Simulation summary

r²SCAN run on Be3MnCoZn3 (P-4m2) finished: magnetic moment = 0.44 μB per atom
PBE+U run on CrVO4-type VFeO₄ finished: magnetic moment = 0.00 μB per atom
rev-vdW-DF2 run on AlB₃N₄ (#25) finished: lattice constant a = 2.629 Å, lattice constant b = 6.252 Å, lattice constant c = 9.384 Å, density = 2.486 g/cm³, mean distance to the nearest neighbour = 1.481 Å, shortest distance from B to its first shell of neighbours = 1.420 Å
MACE-MPA-0 (machine-learned potential) run on Ru₂LaNaO₆ (#123) finished: volume = 12.5 Å³ per atom
GGA-PBE run on CuBa₂S₃ (#174), at 1.5 GPa (remark: doubtful: the average over energy may be far from the value at the Fermi level itself, and can even change the other way) finished: density of states within about 0.2 eV of the Fermi level = 0.662 states/eV per atom, spin polarisation near the Fermi level = -36.38 %
HSE06@PBE run on 3R-MoSe₂ (#160), +2% biaxial strain in the (0001) plane, other dimensions held finished: theoretical smallest direct gap = 1.791 eV; vs expt.: unstrained MoSe2 (2H, P63/mmc): smallest direct gap 1.6 eV
GGA-PBE run on SnSiO₄ (#5) finished: lattice constant a = 9.141 Å, lattice constant b = 5.271 Å, lattice constant c = 9.177 Å, density = 3.168 g/cm³, mean distance to the nearest neighbour = 1.768 Å, β of the conventional cell = 91.69 °
GGA-PBE run on 2H-MnBaO₃ (#194), at 1.5 GPa (remark: not the ground state) finished: magnetic moment = 0.60 μB per atom
PET-OMat-S (machine-learned potential) run on Ti3W2Al11 (P4mm), -2.4% uniaxial strain along [110] finished: volume = 15.3 Å³ per atom
r²SCAN run on Mo₂NbTaSe₈, 2D slab, -0.75% uniaxial strain in its plane, at right angles to a shortest lattice vector finished: theoretical band gap = 0.00 eV
rev-vdW-DF2 run on Mg₂NaAs₂ (#166) finished: lowest optical phonon at the zone centre (negative if imaginary) = -53.24 cm⁻¹
PBEsol+D3 run on wurtzite GaAs, -1.5% biaxial strain in the (0001) plane (remark: without LO-TO splitting) finished: highest zone-center phonon = 282 cm⁻¹; vs expt.: GaAs (P63mc): highest zone-centre phonon 267 cm⁻¹ (nanostructure, Raman scattering at room temperature)
GGA-PBEsol run on MnCo (#164) (remark: doubtful) finished: density of states within about 0.4 eV of the Fermi level = 1.339 states/eV per atom, largest spin moment on one atom = 1.111 μB, spin polarisation near the Fermi level = 2.99 %
r²SCAN run on HfTiNb2Si4 (Pm), -1.5% biaxial strain in the (100) plane finished: volume = 15.2 Å³ per atom
optB88-vdW run on NbTa₂CN₂ (#8), Cm order with 67% unlike pairs finished: density of states within about 0.4 eV of the Fermi level = 0.244 states/eV per atom
HSE06@PBE run on Zn₃MgS₄ (#156), -3.6% uniaxial strain along [0001] finished: theoretical smallest direct gap = 3.543 eV; vs expt.: Zn0.75Mg0.25S (alloy, P63mc): band gap 3.95 eV (film, 300 K, optical transmission)
PET-OMAD-S (machine-learned potential) run on CaMgZn4As4 (P2/m), -3.6% biaxial strain in the (001) plane (remark: without LO-TO splitting) finished: highest zone-center phonon = 253 cm⁻¹
PBE+U run on CrAg₆O₅ (#63) finished: magnetic moment = 0.16 μB per atom
GGA-PBEsol run on NbBiO₄ (#115) (remark: without LO-TO splitting) finished: highest zone-center phonon = 578 cm⁻¹; vs expt.: NbBiO4 (Pnna): highest zone-centre phonon 894 cm⁻¹ (powder, Raman scattering at room temperature)
HSE06@PBE run on Al2BN3 (P63mc), at 12 GPa finished: theoretical band gap = 5.82 eV
GGA-PBE run on half-Heusler BiPtEr finished: density of states within about 0.2 eV of the Fermi level = 1.875 states/eV per atom, mean Fermi velocity = 1.132 10⁵ m/s, spin polarisation near the Fermi level = -80.94 %, largest spin moment on one atom = 2.607 μB
PBE0 run on CuCs₂SbF₆ (#123), at 10 GPa finished: theoretical smallest direct gap = 0.647 eV
PBE+SOC run on InSb finished: formation energy = -0.12 eV per atom; vs expt.: formation enthalpy -7.44 kcal/mol (298 K)
PET-MAD-S 1.6 (machine-learned potential) run on Pb₂Mg₂Se₃Te (#156) finished: volume = 34.1 Å³ per atom